We ran PET-OMAD-S (machine-learned potential) on alpha-F2Pb (remark: without LO-TO splitting) and found that its top optical phonon is 336 cm⁻¹. In experiments on F2Pb (Fm-3m), the highest zone-centre phonon is 257 cm⁻¹ (300 K, Raman scattering).

When Sr7CaAs4 (strontium calcium arsenide) in C2/m is calculated with r2SCAN, the energy of formation is -1.07 eV per atom.

We ran r2SCAN+D3(BJ)+SOC on CHfMo2N2 in I4mm and found that its volume is 10.9 Å³ per atom.

We ran HSE06 on the Sr-La-Ag-Al compound SrLaAgAl in F-43m and found that its lowest optical phonon at the zone centre (negative if imaginary) is 64.85 cm⁻¹.

When VW2MoSi8 (vanadium tungsten molybdenum silicide) in Pmmm is calculated with PET-OMat-S (machine-learned potential), the volume is 13.5 Å³ per atom.

When CdSnS2 in C2/m (-2.4% biaxial strain in the (001) plane) is calculated with r2SCAN, the energy relative to the unstrained cell is 9.835 meV/atom and the mean in-plane stress, positive in tension is -2.991 GPa.

When the Au-Cd-Ag compound Au6CdAg in Cmmm is calculated with PET-MAD-S 1.6 (machine-learned potential) (remark: without LO-TO splitting), the top optical phonon is 142 cm⁻¹.

When CoPS in P2_13 is calculated with PET-OMat-S (machine-learned potential), the energy of formation is -0.58 eV per atom.

When InBN2 in P-4m2 is calculated with PBEsol, the mean lattice thermal conductivity at 300 K is 38.48 W/(m K), the lattice thermal conductivity across the c axis at 300 K is 41.75 W/(m K), the lattice thermal conductivity along the c axis at 300 K is 31.93 W/(m K) and the mean lattice thermal conductivity at 300 K with a single isotope of each element is 38.82 W/(m K).

When HfCuAl2 in P4/mmm is calculated with r2SCAN, the density is 7.764 g/cm³, the mean distance to the nearest neighbour is 2.811 Å, the lattice constant a is 4.007 Å, the lattice constant c is 3.943 Å and the mean distance from the Cu site to its 12 nearest neighbours is 2.818 Å.

When InO6SbSr2 in C2/m is calculated with TASK (remark: doubtful), the hole mass (harmonic mean over directions) is 1.756 m_e.

We ran r2SCAN on Cs2SICl3Br2 in Fmm2 and found that its static permittivity is 9.3.